Computed values

the Mg-Rh-Au compound Mg4RhAu [P2/m] was studied in PBEsol, where its V/N equals 18 Å3/atom.
Lu5ScHf2N8 [Immm] was studied in PET-OMat-S (machine-learned potential), where its V/N equals 13 Å3/atom.
Within PBEsol, La4CoPd3Ge4N4 [I-42m] is found to have a V/N of 17 Å3/atom.
zinc indium selenide [P-42m] was studied in vdW-DF, where its V/N equals 30 Å3/atom. Experiment gives ZnIn2Se4 (I-4) a volume of 26.60 Å³/atom (diffraction).
Lu4S5O3 [Cm] was studied in HSE06, where its V/N equals 19 Å3/atom.
Ti4Ta4W3 [C2/m] was studied in MACE-MPA-0 (machine-learned potential), where its V/N equals 17 Å3/atom.
Within optB86b-vdW, Sn2Ge3SSe4 [Cm] is found to have a V/N of 24 Å3/atom.
Cu4NiAgAl6 [I4/mmm] was studied in r2SCAN, where its V/N equals 13 Å3/atom.
Within MACE-MPA-0 (machine-learned potential), sodium bismuth double tungstate [C2/m] is found to have a V/N of 14 Å3/atom.
Within PBEsol, the Ti-Nb-Al compound Ti3NbAl12 [Im-3m] is found to have a V/N of 15 Å3/atom.
the La-Pt-Ga compound LaPtGa3 [I4mm] was studied in MACE-MPA-0 (machine-learned potential), where its V/N equals 21 Å3/atom.
L12 Pt3Sn [Pm-3m] was studied in PET-MAD-S 1.6 (machine-learned potential), where its V/N equals 16 Å3/atom. As measured, Pt3Sn (Pm-3m) has a volume of 16.00 Å³/atom (diffraction).
the Y-Co-Ag compound Y4CoAg [C2/c] was studied in MACE-MPA-0 (machine-learned potential), where its V/N equals 26 Å3/atom.
Within HSE06, double perovskite lanthanum cobalt manganese oxide [P21/c] is found to have a V/N of 12 Å3/atom.
the tantalum niobium vanadium oxide TaNbVO6 [Cm] was studied in r2SCAN, where its V/N equals 12 Å3/atom.
Within PBEsol, the vanadium nickel germanide VNi6Ge6 [P6/mmm] is found to have a V/N of 13 Å3/atom.